Simulation summary

Formula & Symmetry & System & Functional & Volume [Å³ per atom] & measured \\
\hline
trigonal ordered CdS0.5Se0.5 & P3m1, trigonal & +1% [0001] uniaxial strain & Stillinger-Weber (force field) & 26 & - \\
monoclinic ordered W0.8Mo0.2N & Cm, monoclinic & at 4 GPa & r²SCAN & 10 & - \\
CuAu-ordered GaInSb2 & P-4m2 & at 4 GPa & PBE & 30 & - \\
LaAgZn & P-6m2 & +1% uniaxial strain along [11-20] & revPBE+D3(BJ) & 22 & - \\
trigonal Ge5C & P3m1, trigonal & - & PBE & 20 & - \\
fcc nickel & - & - & LDA & 10 & volume 10.94 Å³/atom (293 K, diffraction) \\
hexagonal osmium & P6_3/mmc, hexagonal & - & PBE & 14 & volume 13.98 Å³/atom (diffraction) \\
cubic Ba2TiSnO6 & Fm-3m, cubic & - & PBEsol & 13 & - \\
ZrTi3Ge4Si4 & C2 & -1% uniaxial strain along [001] & PBEsol & 15 & - \\
hexagonal Al2InBi3 & P6/mmm, hexagonal & - & PBEsol & 27 & - \\
monoclinic ordered Si0.5Ge0.5 & P2_1/m, monoclinic & ε_biax = -1% in the (001) plane & r²SCAN & 21 & - \\
tetragonal In3P2As & I-4m2, tetragonal & - & PBE+D4 & 27 & - \\
monoclinic NbPtS4 & P2/m, monoclinic & - & PBE+D3(BJ) & 19 & - \\
trigonal RuZrTiN3 & P3m1, trigonal & - & SevenNet-0 (machine-learned potential) & 11 & - \\
K2HgZnAs2 & P-6m2 & - & PET-OMat-S (machine-learned potential) & 30 & - \\
BaLaFe2O6 & Fm-3m & no spin & PBEsol & 11 & - \\
TaNbSi2 & R-3m & - & PBEsol & 17 & - \\
orthorhombic indium orthoniobate & Cmmm, orthorhombic & - & SevenNet-l3i5 (machine-learned potential) & 13 & InNbO4 (P2/c): volume 11.96 Å³/atom (diffraction) \\
orthorhombic ZnFeNiO4 & Imma, orthorhombic & ε_biax = +1% in the (100) plane & PBE & 10 & - \\
rhombohedral KO3Br & R3m, rhombohedral & +0.8% [1-100] uniaxial strain & PBE & 19 & unstrained KO3Br (R3m): volume 16.95 Å³/atom (diffraction) \\
tetragonal ordered Sc0.5Al0.5N & P4/mmm, tetragonal & - & r2SCAN+D3(BJ) & 10 & - \\
Cs4CdNi3F12 & R-3m & - & r²SCAN & 17 & volume 16.70 Å³/atom (diffraction) \\
tetragonal SrVN2 & P4/nmm, tetragonal & at 20 GPa & r²SCAN & 12 & - \\
cubic ZrCu2Hg & Fm-3m, cubic & - & MACE-MPA-0 (machine-learned potential) & 17 & - \\
perovskite SrTaNO2 & - & ε_biax = +3% in the (100) plane & r²SCAN & 13 & - \\
RuRhAl2 & P4/mmm & - & PBEsol & 13 & - \\
orthorhombic ordered Cd0.1Zn0.9 & Amm2, orthorhombic & at 10 GPa & PBEsol & 13 & - \\
hexagonal Pr3Co7B2 & P6_3/mmc, hexagonal & - & PBE & 14 & - \\
cubic BaZrO3 & Pm-3m & - & PBEsol & 15 & volume 14.73 Å³/atom (diffraction) \\
rock-salt titanium mononitride & - & ε_biax = +1% in the (110) plane & GFN1-xTB (tight binding) & 9 & unstrained TiN (Fm-3m): volume 9.51 Å³/atom (diffraction) \\
orthorhombic Y3BiO4Se2 & Amm2, orthorhombic & - & PBEsol & 17 & - \\
NdPt2Si2 & I4/mmm & - & PBEsol & 17 & - \\